Computed values

r2SCAN meta-GGA run on tetragonal ScHfZr₂N (P4/mmm, No. 123) finished: lattice constant a = 4.614 Å, lattice constant c = 4.423 Å, density = 7.405 g/cm³, mean distance to the nearest neighbour = 2.447 Å
r2SCAN meta-GGA run on tetragonal Ba₂Cu₂CoO₂Se₂ (I4/mmm, No. 139) (remark: doubtful: the run may have ended in a false, metastable or unconverged electronic or spin state) finished: lattice constant a = 4.083 Å, lattice constant c = 19.92 Å, density = 6.509 g/cm³, mean distance to the nearest neighbour = 2.402 Å
r2SCAN meta-GGA run on tetragonal CsLiZnO₂ (I-4m2, No. 119) finished: lattice constant a = 3.572 Å, lattice constant c = 11.95 Å, density = 5.166 g/cm³, mean distance to the nearest neighbour = 2.256 Å
r2SCAN meta-GGA run on Sc3NiCu2 (Cmmm), at 6 GPa finished: lattice constant a = 4.463 Å, lattice constant b = 13.34 Å, lattice constant c = 3.151 Å, density = 5.676 g/cm³, mean distance to the nearest neighbour = 2.705 Å, shortest distance from Ni to its first shell of neighbours = 2.682 Å
r2SCAN meta-GGA run on monoclinic MgAg₂Al₂ (C2/m, No. 12) finished: lattice constant a = 13.26 Å, lattice constant b = 4.454 Å, lattice constant c = 3.023 Å, density = 5.603 g/cm³, mean distance to the nearest neighbour = 2.724 Å, β of the conventional cell = 102.5 °
r2SCAN meta-GGA run on tetragonal ZnAl₂SnAs₄ (I-42m, No. 121) finished: lattice constant a = 5.773 Å, lattice constant c = 11.54 Å, density = 4.645 g/cm³, mean distance to the nearest neighbour = 2.479 Å
r2SCAN meta-GGA run on hexagonal ThTlInF₆ (P-6, No. 174), under biaxial strain of -1.5% in the (0001) plane finished: lattice constant a = 6.751 Å, lattice constant c = 3.875 Å, density = 7.222 g/cm³, mean distance to the nearest neighbour = 2.427 Å, shortest distance from In to its first shell of neighbours = 2.671 Å, longest distance from In to its first shell of neighbours = 2.991 Å
r2SCAN meta-GGA run on trigonal GaAl₃N₄ (P3m1, No. 156) finished: lattice constant a = 3.125 Å, lattice constant c = 10.07 Å, density = 4.028 g/cm³, mean distance to the nearest neighbour = 1.899 Å, shortest distance from Al to its first shell of neighbours = 1.894 Å, longest distance from Al to its first shell of neighbours = 1.897 Å
DFT (PBEsol) run on M-type YTaO₄ finished: lattice constant a = 6.939 Å, lattice constant b = 10.90 Å, lattice constant c = 5.039 Å, density = 7.652 g/cm³, mean distance to the nearest neighbour = 1.961 Å, β of the conventional cell = 130.5 °; vs experimental value: b = 10.931 Å (powder X-ray diffraction, on the paper's own axes); YTaO4 (phase not stated): density 7.5 g/cm³ (Nb-activated phosphor)
r2SCAN meta-GGA run on tetragonal LiO (P4₂/mnm, No. 136), 3 GPa finished: lattice constant a = 4.581 Å, lattice constant c = 3.459 Å, density = 2.099 g/cm³, mean distance to the nearest neighbour = 1.696 Å, shortest distance from O to its first shell of neighbours = 1.508 Å, longest distance from O to its first shell of neighbours = 1.508 Å; vs experimental value: LiO (P63/mmc) at ambient pressure: density 2.26 g/cm³
r2SCAN meta-GGA run on CsScHgBr6 (P312), at 1 GPa finished: lattice constant a = 7.110 Å, lattice constant c = 7.582 Å, density = 4.291 g/cm³, mean distance to the nearest neighbour = 2.763 Å, mean distance from the Sc site to its 6 nearest neighbours = 2.653 Å
DFT (PBEsol) run on tetragonal MnAl (P4/mmm, No. 123), 5 GPa finished: lattice constant a = 2.921 Å, lattice constant c = 2.818 Å, density = 5.660 g/cm³, mean distance to the nearest neighbour = 2.500 Å, shortest distance from Al to its first shell of neighbours = 2.500 Å, longest distance from Al to its first shell of neighbours = 2.500 Å; vs experimental value: MnAl (τ (L1_0), P4/mmm) at ambient pressure: density 5.2 g/cm³; MnAl (τ, tetragonally distorted CsCl type, P4/mmm) at ambient pressure: a = 2.77, c = 3.54 Å
rVV10 run on InCdF2Cl (P4mm) finished: lattice constant a = 4.257 Å, lattice constant c = 6.259 Å, density = 4.403 g/cm³, mean distance to the nearest neighbour = 2.393 Å, mean distance from In to its 4 nearest neighbours = 2.715 Å
r2SCAN meta-GGA run on hexagonal LaIr (P6₃/mmc, No. 194) finished: lattice constant a = 4.478 Å, lattice constant c = 5.780 Å, density = 10.96 g/cm³, mean distance to the nearest neighbour = 2.926 Å
r2SCAN meta-GGA run on trigonal IrAg₂CuAl₄ (P3m1, No. 156), uniaxially strained by -0.8% along [11-20] finished: lattice constant a = 4.226 Å, lattice constant c = 8.152 Å, density = 7.679 g/cm³, mean distance to the nearest neighbour = 2.544 Å, shortest distance from Cu to its first shell of neighbours = 2.430 Å, longest distance from Cu to its first shell of neighbours = 2.925 Å
r2SCAN meta-GGA run on trigonal HgBiAs (P3m1, No. 156) finished: lattice constant a = 4.151 Å, lattice constant c = 5.844 Å, density = 9.227 g/cm³, mean distance to the nearest neighbour = 2.923 Å, mean distance from Hg to its 6 nearest neighbours = 3.239 Å